Compound, Symmetry, Case, measured, Functional, Remark, Result
Mo2SSe2Te, P3m1, "neutral Te-on-Mo antisite (next to 3 S and 3 Se), 24-atom cell, from the pure elements", -, PBE+D3(BJ), -, E_form 5.01 eV
CdHgSe2, P3m1, "(11-20) surface, 4.4 Å film", -, MACE-MPA-0+D3(BJ) (machine-learned potential), -, surface energy σ 0.31 J/m²
V2CAs, P63/mmc, "(11-20) surface, 6.1 Å film", -, r2SCAN meta-GGA, -, mean nearest-neighbor separation 2.112 Å; geometric slab thickness excluding atomic radii 5.488 Å; shortest nearest-neighbor distance 1.978 Å
cubic Li2AuGa, F-43m, "Pb-on-Ga substitution, with 25% lead", -, r2SCAN meta-GGA, -, DOS within ~0.4 eV of EF 0.262 states/eV per atom
GeSc2SeTe3, Imm2, "(010) surface, 8.8 Å film", -, BLYP, doubtful: it includes the strain energy of another functional's geometry, surface energy σ 0.14 J/m²
(100)-oriented tetragonal TaNbTe8 surface, P422, d_slab = 13.3 Å, -, RPBE, -, work function 4.44 eV
orthorhombic PAsO4, Pnma, "nanosheet, 1 monolayer", -, PBE+D3(BJ), -, E_vac − E_VBM 8.69 eV
(001)-oriented tetragonal HfZr2N3 surface, I4/mmm, d_slab = 20.6 Å, -, DFT (PBE), -, work function 2.12 eV
triclinic SiGe, P1, "Sb-on-Ge substitution (site 6 of 6), substitution level 1/24", -, DFT (PBE), -, energy of substitution 0.91 eV
(010)-oriented monoclinic GaAl2P3 surface, Cc, d_slab = 5.8 Å, -, DFT (PBE), -, calculated minimum vertical band gap 0.478 eV
orthorhombic MgB2Si2, Pnnm, -, -, DFT (PBEsol), -, DOS within ~0.4 eV of EF 0.280 states/eV per atom
(101)-oriented tetragonal Zr2Al surface, I4/mcm, d_slab = 16.9 Å, -, r2SCAN meta-GGA, -, surface energy σ 1.77 J/m²
monoclinic GeSiN2O, Cm, -, -, HSEsol, -, calculated band gap 4.81 eV
tetragonal FeNi2Ge, P4/mmm, "Bi-on-Ge substitution, with 25% bismuth", -, DFT (PBEsol), not the ground state, lattice parameter along the a axis 3.609 Å; lattice constant c 3.625 Å; average nearest-neighbor distance at the 12-coordinate dopant site 2.633 Å; ΔV/V (per-atom volumes) 5.645 %
Mo4S3Se5, P3m1, "neutral S vacancy (site 1 of 3), 36-atom cell", -, r2SCAN+D3(BJ), -, mean radial shift ⟨Δr⟩ of the defect's first neighbours (negative if inward) 0.014 Å; displacement d_max of the most displaced host atom 0.108 Å
orthorhombic InS, Pnnm, "(010) surface, 5.3 Å film", -, DFT (PBEsol), -, work function 4.55 eV
trigonal YMoSe3, P3m1, "nanosheet, 1 monolayer", -, PBE+D3(BJ), -, mean nearest-neighbor separation 2.544 Å; thickness t measured between outermost atomic centres 6.637 Å; lattice parameter along the a axis 3.955 Å
tetragonal Hf2GeSiO8, I-4, "neutral antisite Ge on the Hf sublattice (site 2 of 2), 24-site supercell", -, DFT (PBEsol), -, mean radial shift ⟨Δr⟩ of the defect's first neighbours (negative if inward) -0.034 Å; displacement d_max of the most displaced host atom 0.222 Å
PtPd3Si2Ge2, Cmc21, -, -, PET-OMat-S (machine-learned potential), -, transverse acoustic velocity vT in polycrystalline form 2.335 km s⁻¹; ΘD (elastic) 310.0 K
trigonal Au5CuSn6, P-3m1, -, -, SevenNet-l3i5 (machine-learned potential), -, B0 69 GPa
(100)-oriented orthorhombic CsTlP2S6 surface, Imm2, d_slab = 10.6 Å, -, DFT (PBE), -, CBM depth below vacuum 3.94 eV
(100)-oriented orthorhombic NiGe surface, Pnma, d_slab = 5.4 Å, -, DFT (PBEsol), -, work function 4.52 eV
MgZn2O3, -, "(010) film, about 15 Å thick ({110} on the underlying cubic axes), with Cu for the outermost Zn", -, DFT (PBE), -, mean nearest-neighbor separation 1.950 Å; thickness t measured between outermost atomic centres 12.91 Å; distance from a substituted site to the nearest host atom in the film 1.836 Å
SnGe3Se4, -, nanosheet, -, revTPSS, doubtful, CBM depth below vacuum 3.42 eV
Si2AsP, -, "Ge-on-As substitution (site 2 of 3) in a sheet, with 11.1% germanium", -, DFT (PBE), -, calculated largest spacing between adjacent energy levels near the Fermi level 1.360 eV; calculated occupied-unoccupied gap 0.000 eV
(11-20)-oriented trigonal ScAlN2 surface, P3m1, d_slab = 8.3 Å, -, DFT (PBE), -, surface energy σ 1.37 J/m²
Na3Au, Fm-3m, -, -, r2SCAN meta-GGA, doubtful: the cell and its end members may not have kept one structure, mixing energy relative to Au and Na in the Im-3m structure -188.4 meV atom⁻¹
rhombohedral Zn2SeTe, R3m, "neutral antisite Te on the Se sublattice, 28-atom supercell, elemental reference states", -, DFT (PBE), -, E_form 0.52 eV
hexagonal LaPd2Zn, P63/mmc, "neutral Zn vacancy defect, 32-site supercell", -, DFT (PBEsol), -, mean radial shift ⟨Δr⟩ of the defect's first neighbours (negative if inward) -0.022 Å; displacement d_max of the most displaced host atom 0.044 Å
monoclinic Sn4Ge4Se7Te, Pm, "neutral Sn vacancy defect (site 4 of 4), 32-site supercell", -, rVV10, -, mean radial shift ⟨Δr⟩ of the defect's first neighbours (negative if inward) 0.435 Å; displacement d_max of the most displaced host atom 1.037 Å
(110)-oriented zincblende CuCl surface, F-43m, d_slab = 9.6 Å, bulk CuCl (F-43m): band gap 3.4 eV, HSE06+D3(BJ), -, calculated band gap 2.70 eV
orthorhombic BaCl2, Pnma, -, volume 29.24 Å³/atom (diffraction), r2SCAN meta-GGA, -, mean atomic volume 29.6 Å^3/atom